{"formula": "MgZn₂O₃", "sg": "Cmc2₁, #36", "xc": "SevenNet-0 (machine-learned potential)", "average volume per atom [Å³ per atom]": 12.4}
{"formula": "GeS", "sg": "R3m, #160", "xc": "RPBE", "remark": "doubtful: it relaxed to a cell whose proportions differ from the given one's by over 8%", "average volume per atom [Å³ per atom]": 22.8, "measured": "GeS (Pnma): volume 20.48 Å³/atom (diffraction)"}
{"formula": "YAlSe₃", "sg": "R32, #155", "case": "biaxially strained by -2% in the (0001) plane", "xc": "DFT-PBEsol", "average volume per atom [Å³ per atom]": 23.7}
{"formula": "NiCl2", "sg": "P-3m1", "xc": "rev-vdW-DF2", "average volume per atom [Å³ per atom]": 19.3, "measured": "NiCl2 (R-3m): volume 20.31 Å³/atom (diffraction)"}
{"formula": "SbTiNbO₆", "sg": "P1̄, #2", "case": "biaxially strained by +0.5% in the (001) plane", "xc": "DFT-r2SCAN", "average volume per atom [Å³ per atom]": 12.4}
{"formula": "FeCoPtNi", "sg": "Pmm2", "case": "-0.8% uniaxial strain along [010]", "xc": "PET-OMat-S (machine-learned potential)", "average volume per atom [Å³ per atom]": 12.4}
{"formula": "ordered Cd₀.₂₅Hg₀.₂₅Zn₀.₅S", "sg": "P3m1, #156", "case": "pressure: 4 GPa", "xc": "Stillinger-Weber (force field)", "average volume per atom [Å³ per atom]": 21.3}
{"formula": "ZrPt6Si6", "sg": "P6/mmm", "case": "at 10 GPa", "xc": "CHGNet 0.3.0 (machine-learned potential)", "average volume per atom [Å³ per atom]": 15.0}
{"formula": "MnFeNi₆", "sg": "P4/mmm, #123", "case": "biaxially strained by -3% in the (001) plane", "xc": "MEAM (force field)", "average volume per atom [Å³ per atom]": 10.9}
{"formula": "ordered NiGe₀.₅Si₀.₅", "sg": "Pmc2₁, #26", "case": "uniaxial strain ε = -1.2% along [100]", "xc": "DFT-PBEsol", "average volume per atom [Å³ per atom]": 12.4}
{"formula": "ZnTe", "sg": "F-43m", "xc": "DFT-PBEsol", "average volume per atom [Å³ per atom]": 27.9, "measured": "volume 28.08 Å³/atom (diffraction)"}
{"formula": "B1 YN", "xc": "DFT-PBE", "average volume per atom [Å³ per atom]": 14.7, "measured": "volume 14.50 Å³/atom (diffraction)"}
{"formula": "TiN", "xc": "rev-vdW-DF2", "average volume per atom [Å³ per atom]": 9.5, "measured": "volume 9.49 Å³/atom (diffraction)"}
{"formula": "ordered CGe₂.₅Si₂.₅", "sg": "Pm, #6", "xc": "GFN1-xTB (tight binding)", "remark": "doubtful: it relaxed to a cell whose proportions differ from the given one's by over 8%", "average volume per atom [Å³ per atom]": 19.6}
{"formula": "Mg2CdZn5Se8", "sg": "R3m", "case": "-2% biaxial strain in the (0001) plane", "xc": "CHGNet 0.3.0 (machine-learned potential)", "average volume per atom [Å³ per atom]": 24.7}
{"formula": "IrCuAl₃", "sg": "P3m1, #156", "case": "biaxially strained by -3.6% in the (101̄0) plane", "xc": "DFT-PBE", "average volume per atom [Å³ per atom]": 15.0}
{"formula": "SnPbSi₆", "sg": "R3m, #160", "xc": "GFN1-xTB (tight binding)", "average volume per atom [Å³ per atom]": 24.6}
{"formula": "ordered HgS₀.₄Se₀.₄Te₀.₂", "sg": "I4̄m2, #119", "xc": "PET-OMAD-S+D3(BJ) (machine-learned potential)", "average volume per atom [Å³ per atom]": 27.5}
{"formula": "In2AlP3", "sg": "P-3m1", "case": "P3m1 order with 17% unlike pairs", "xc": "GFN1-xTB (tight binding)", "average volume per atom [Å³ per atom]": 19.1}
{"formula": "GeSi3O8", "sg": "Pmmm", "case": "+1.6% biaxial strain in the (001) plane", "xc": "PET-OMAD-S+D3(BJ) (machine-learned potential)", "average volume per atom [Å³ per atom]": 8.4}
{"formula": "Ni₃Fe", "sg": "I4/mmm, #139", "case": "biaxially strained by +1.2% in the (001) plane", "xc": "DFT-PBEsol", "average volume per atom [Å³ per atom]": 10.7, "measured": "unstrained Ni3Fe (Pm-3m): volume 11.14 Å³/atom (diffraction)"}
{"formula": "Al₅InN₆", "sg": "P31m, #157", "case": "biaxially strained by +1.5% in the (0001) plane", "xc": "DFT-PBE", "average volume per atom [Å³ per atom]": 11.7}
{"formula": "Nb3Ru3SnGeSi2", "sg": "Pm", "xc": "PET-OMat-S (machine-learned potential)", "average volume per atom [Å³ per atom]": 17.4}
{"formula": "Zr2WTiSi4", "sg": "Pm", "xc": "DFT (LDA)", "average volume per atom [Å³ per atom]": 15.3}
{"formula": "alpha-Bi", "xc": "PET-OMat-S (machine-learned potential)", "average volume per atom [Å³ per atom]": 36.7, "measured": "volume 35.39 Å³/atom (diffraction)"}
{"formula": "FeSi-type CoSi", "case": "biaxially strained by -1.5% in the (001) plane", "xc": "DFT-PBEsol", "average volume per atom [Å³ per atom]": 10.4}
{"formula": "InBi", "sg": "Pmmn", "xc": "DFT-PBEsol", "average volume per atom [Å³ per atom]": 29.0, "measured": "InBi (P4/nmm): volume 29.88 Å³/atom (diffraction)"}
{"formula": "ordered Mg₀.₅Zn₀.₅SnO₃", "sg": "R3, #146", "case": "biaxially strained by +2.4% in the (0001) plane", "xc": "PBE+D3", "average volume per atom [Å³ per atom]": 12.2}
{"formula": "ordered Hf₀.₅Ti₀.₅GeO₄", "sg": "C2/m, #12", "case": "biaxially strained by +1% in the (010) plane", "xc": "DFT-PBEsol", "average volume per atom [Å³ per atom]": 10.6}
{"formula": "wurtzite InAs", "xc": "DFT-PBEsol", "average volume per atom [Å³ per atom]": 28.1, "measured": "InAs (F-43m): volume 27.79 Å³/atom (diffraction)"}
{"formula": "delta-TaN", "sg": "Fm3̄m, #225", "xc": "DFT-PBE", "average volume per atom [Å³ per atom]": 10.8, "measured": "TaN (P6/mmm): volume 11.28 Å³/atom (diffraction)"}
{"formula": "Ta₂O₅", "sg": "Pmmn, #59", "xc": "DFT-PBEsol", "average volume per atom [Å³ per atom]": 13.8, "measured": "Ta2O5 (Pmmm): volume 12.73 Å³/atom (diffraction)"}